Calculated properties

## CdTl4I6 in #128, after r2SCAN+rVV10 structural relaxation
B3LYP results
remark: it relaxed far from the starting structure
calculated smallest valence-to-conduction band separation at the same k-point: 3.08 eV
experiment: optical gap 2.8 eV (at an unstated temperature)

## pyrite-type PtSb2
rVV10 results
sound velocity, longitudinal: 4.03 km/s
transverse sound velocity vt: 2.25 km/s
ΘD: 255 K
experiment: Debye temperature 325 K (single crystal, 300 K, calorimetric, approximate, heat capacity)

## iridarsenite (IrAs2), r²SCAN-relaxed geometry
r²SCAN0 results
calculated energy gap: 1.99 eV
experiment: optical gap 1.0 eV (300 K, direct, approximate)

## CrLiGe2O6 pyroxene
rev-vdW-DF2 results
ΔHf: -1.92 eV per atom